Simulation summary

tetragonal calcium rhodium cobalt phosphide (CaRhCoP₂) [I-4m2, tetragonal] by MACE-MPA-0 (machine-learned potential) => B0 107 GPa
hexagonal HfAgGa intermetallic [P-6m2, hexagonal] by PET-OMat-S (machine-learned potential) => B0 116 GPa
cubic TiAuGa intermetallic [F-43m, cubic] by PET-OMAD-S (machine-learned potential) => B0 127 GPa
orthorhombic lithium bismuth selenide (Li₃BiSe₄) [Cmmm, orthorhombic] by DFT-PBEsol => B0 48 GPa
trigonal titanium aluminum silicide (TiAl₂Si₂) [P-3m1, trigonal] by PET-MAD-S 1.6 (machine-learned potential) => B0 112 GPa
tetragonal silver cobalt bromide (Ag₂CoBr₄) [I-42m, tetragonal] by DFT-PBEsol => B0 13 GPa
orthorhombic Ti₂PtAl₃ intermetallic [Cmmm, orthorhombic] by DFT-PBEsol => B0 145 GPa
tetragonal copper indium germanide (Cu₅InGe) [P4/mmm, tetragonal] by DFT-PBEsol => B0 126 GPa
tetragonal BaYTe₂F [P4/mmm, tetragonal] by PET-MAD-S 1.6+D3(BJ) (machine-learned potential) => B0 51 GPa
trigonal Ga₃PBi₂ [P3m1, trigonal] by DFT-PBEsol => B0 49 GPa
orthorhombic La₂Ni₂Ga intermetallic [Immm, orthorhombic] by DFT-PBEsol => B0 85 GPa
hexagonal Sr₃AlPO₃ [P6₃/mmc, hexagonal] by DFT-PBEsol => B0 48 GPa
trigonal rubidium mercury indium bromide (RbHgInBr₆) [P312, trigonal] by PET-OMat-S+D3(BJ) (machine-learned potential) => B0 14 GPa
tetragonal scandium cobalt nickel boride (ScCoNiB₂) [I-4m2, tetragonal] by DFT-PBEsol => B0 224 GPa
monoclinic MgTa₂O₆ (magnesium ditantalate) [C2/m, monoclinic] by DFT-PBEsol => B0 117 GPa; vs experimental value: MgTa2O6 (P42/mnm): bulk modulus = 205.8 GPa (powder, high-pressure synchrotron X-ray diffraction)
HfPdCoSi2 [I-4m2] by DFT-PBEsol => B0 192 GPa